Calculated properties

Measurements on the (110) surface of ZnTe (F-43m) find an ionisation energy of 5.76 eV ((110) face). HSE06 gives cubic ZnTe(110) (F-43m) (film thickness 8.7 Å) an IP of 5.76 eV. HSE06@PBE predicts that trigonal Al₂CS(11-20) (P3m1) (film thickness 5.2 Å) has an IP of 5.03 eV. PBEsol gives the (11-20) surface of K2PtC2 (P-3m1) (10.2 Å film) an IP of 2.40 eV. HSEsol predicts that C substituting for Ge in a sheet of GeSe (under +0.75% of biaxial strain in its plane, 1 in 16) has an IP of 5.44 eV.